We ran r²SCAN on SrScIO6 (P312) and found that its computed band gap is 3.2 eV.
When LiGe$_{2}$N$_{3}$ (Cmc2$_{1}$) is calculated with HSE, the computed band gap is 4.2 eV. As measured, LiGe2N3 (Cmc21) has a band gap of 4.16 eV.
We ran r²SCAN on Pd$_{2}$Zr (I4/mmm) and found that its computed band gap is 0.0 eV.
We ran rev-vdW-DF2 on Ga$_{4}$CdSb$_{4}$Se (Imm2) and found that its computed band gap is 0.0 eV.
When wolframite-type scandium orthotantalate is calculated with HSE, the computed band gap is 5.9 eV.
We ran HSE on SnNa$_{2}$S$_{3}$ (Cmc2$_{1}$) and found that its computed band gap is 3.0 eV.
When BeO (Fm-3m) is calculated with HSE, the computed band gap is 10.3 eV. Measurements on BeO (P63mc) find a band gap of 10.6 eV.
We ran HSE on chalcopyrite copper aluminium disulphide and found that its computed band gap is 3.2 eV. In experiments on it, the band gap is 3.49 eV (300 K, optical).
We ran HSE on SbO$_{5}$As (P2$_{1}$2$_{1}$2$_{1}$) and found that its computed band gap is 4.0 eV.
We ran r²SCAN on CuNi$_{2}$Zr$_{2}$ (Immm) and found that its computed band gap is 0.0 eV.
We ran HSE on calcite-type scandium orthoborate and found that its computed band gap is 6.3 eV.
We ran HSE on Tl3AlCl6 (Cmc21) and found that its computed band gap is 4.3 eV.
When calcite calcium carbonate (R$\bar{3}$c) is calculated with HSE, the computed band gap is 7.2 eV.
When CoCa$_{3}$N$_{3}$ (P6$_{3}$/m) is calculated with r²SCAN, the computed band gap is 0.9 eV.
We ran DD-r2SCANH with spin-orbit coupling on YTaO$_{4}$ (yttrium orthotantalate) (I4$_{1}$/amd) and found that its computed band gap is 7.3 eV. In the lab, YTaO4 (phase not stated) shows an optical gap of 5.2 eV (luminescence excitation spectrum).
We ran r2SCAN+U on Fe$_{14}$O$_{15}$ (P$\bar{1}$) and found that its computed band gap is 1.4 eV.
We ran HSE on SrAl9ZrO15(BO3) (P63/m) and found that its computed band gap is 6.6 eV.
When HgNa$_{2}$GeTe$_{4}$ (I$\bar{4}$2m) is calculated with HSEsol, the computed band gap is 0.5 eV.
We ran HSE on TiLi$_{11}$Sb$_{5}$ (Cm) and found that its computed band gap is 0.6 eV.
We ran r²SCAN on NiScH$_{4}$ (Cmc2$_{1}$) and found that its computed band gap is 0.0 eV.
When Ag2BeSiSe4 (I-4) is calculated with HSE, the computed band gap is 2.4 eV.
When Cd3V2O8 (Cmce) is calculated with HSE, the computed band gap is 4.4 eV.
When LiClO4 (Cmcm) is calculated with HSE, the computed band gap is 8.3 eV.
We ran r²SCAN on Tl$_{2}$Hg$_{4}$Na$_{3}$ (Cccm) and found that its computed band gap is 0.0 eV.